How well do first-principles methods describe Ca(SCN)2 (C2/c)?

Volume. Calculations give 17.75 Å³/atom with DFT-HSE06, 17.32 Å³/atom with r2SCAN+SOC, 17.24 Å³/atom with MACE-MPA-0+D3(BJ) (machine-learned potential), 16.75 Å³/atom with HSEsol, 16.83 Å³/atom with r2SCAN+rVV10, 17.2 Å³/atom with PET-MAD-S 1.6 (machine-learned potential), 16.7 Å³/atom with PET-OMAD-S (machine-learned potential), 17.32 Å³/atom with DFT-r2SCAN, 16.01 Å³/atom with PBEsol+D3(BJ) and 16.71 Å³/atom with DFT-PBEsol. Experiment gives 17.37 Å³/atom (diffraction).